Calculated properties

| formula | symmetry | theory | bulk modulus K [GPa] | measured |
|---|---|---|---|---|
| tetragonal BaB$_2$S | P4/nmm, No. 129 | r2SCAN+rVV10 | 67 | - |
| hexagonal Al$_3$Be$_2$MnMg$_3$ | P$\bar{6}$2m, No. 189 | PBEsol | 70 | - |
| hexagonal Cu$_2$LaSi | P6$_3$/mmc, No. 194 | r²SCAN | 94 | - |
| orthorhombic BeKRbSiSe$_4$ | F222, No. 22 | r2SCAN+rVV10 | 20 | - |
| VWO4 | Pbcn | r²SCAN | 237 | - |
| cubic ZrGe (zirconium monogermanide) | Fm$\bar{3}$m, No. 225 | PBEsol | 120 | - |
| Cu2ZnSiSe3S | Cm | r²SCAN | 76 | - |
| trigonal Zr$_2$KS$_3$ | P$\bar{3}$m1, No. 164 | r²SCAN | 75 | - |
| monoclinic NiLaO$_3$ | P2$_1$/m, No. 11 | r²SCAN | 157 | NiLaO3 (R-3c): bulk modulus = 188 GPa (powder, room-temperature measurement) |
| triclinic Ti$_{19}$N$_{20}$ | P$\bar{1}$, No. 2 | r²SCAN | 285 | - |
| rhombohedral PtTe$_6$ | R$\bar{3}$, No. 148 | r2SCAN+rVV10 | 62 | - |
| monoclinic MoNbInO$_7$ | P2$_1$/m, No. 11 | r2SCAN+rVV10 | 104 | - |
| rhombohedral Zn$_{29}$Zr$_{16}$Li$_3$ | R32, No. 155 | r²SCAN | 105 | - |
| orthorhombic calcium hafnium oxide | Pnma, No. 62 | r²SCAN | 170 | - |
| orthorhombic Al$_2$MnGe | Cmcm, No. 63 | r²SCAN | 100 | - |
| rhombohedral Pt$_6$La$_2$Si | R$\bar{3}$m, No. 166 | LDA | 185 | - |
| rhombohedral Os$_2$Re$_3$Ta$_4$Lu | R$\bar{3}$m, No. 166 | r²SCAN | 265 | - |
| orthorhombic ZnNH$_2$F | Pmm2, No. 25 | r²SCAN | 41 | - |
| InTeI | P21/c | r2SCAN+rVV10 | 15 | - |
| Sr16HgHf7O32 | P2/m | r²SCAN | 125 | - |
| CaCo3Ti4O12 | Im-3 | r2SCAN+U | 221 | - |
| orthorhombic Pd$_3$As$_2$P$_4$ | Pbca, No. 61 | r²SCAN | 111 | - |
| Ni2TlP2 | I4/mmm | r²SCAN | 49 | - |
| cubic BeAl$_2$O$_4$ (beryllium aluminium oxide) | Fd$\bar{3}$m, No. 227 | LDA | 229 | BeAl2O4 (olivine, Pnma): bulk modulus = 242 GPa (single crystal, 300 K, isothermal, K' fixed at 4, natural sample, high-pressure X-ray diffraction) |